NaPdSe (sodium palladium selenide) (space group Pbam, No. 55) / r2SCAN / volume: 21.3 Å³ per atom
Li3AgGe (lithium silver germanide) (space group R-3m, No. 166) / r²SCAN+rVV10 / volume: 15.2 Å³ per atom
Zr2OsPtSb2 (zirconium osmium platinum antimonide) (space group Pmn21, No. 31) / r²SCAN+D3 / volume: 21.2 Å³ per atom
ThRhGe (space group P-6m2) / r2SCAN / volume: 21.1 Å³ per atom
KSc2InS4 (potassium scandium indium sulfide) (space group P2/m, No. 10) / r²SCAN+rVV10 / volume: 22.5 Å³ per atom
KH3PO4Cl (space group P3, No. 143) / r²SCAN+rVV10 / volume: 12.5 Å³ per atom
Fe4F13 (iron fluoride) (space group C2, No. 5) / r²SCAN+U / volume: 13.2 Å³ per atom
CsNaSe (cesium sodium selenide) (space group P63/mmc, No. 194) / PBE / volume: 36.7 Å³ per atom [experiment: CsNaSe (P4/nmm): volume = 33.56 Å³/atom (diffraction)]
Cs2SnI2Cl2 (space group Pbam, No. 55) / HSEsol / volume: 42.1 Å³ per atom
Eu3O3Br2 (space group P4/nmm, No. 129) / PBE / volume: 22.4 Å³ per atom
Lu2Mg2Co15 intermetallic (space group R-3m, No. 166) / r2SCAN / volume: 12.9 Å³ per atom
BaSrAsI (space group P63mc, No. 186) / r2SCAN / volume: 39.3 Å³ per atom
LiAg2O4 (lithium silver oxide) (space group P2/m, No. 10) / r²SCAN+rVV10 / volume: 11.6 Å³ per atom
YNiMn2O6 (space group Immm) / r2SCAN / volume: 10.1 Å³ per atom
K2BeSiS4 (space group C2, No. 5) / r2SCAN / volume: 24.4 Å³ per atom
Tl2MoCl5 (thallium molybdenum chloride) (space group I4/mcm, No. 140) / r²SCAN+U+rVV10 / volume: 27.3 Å³ per atom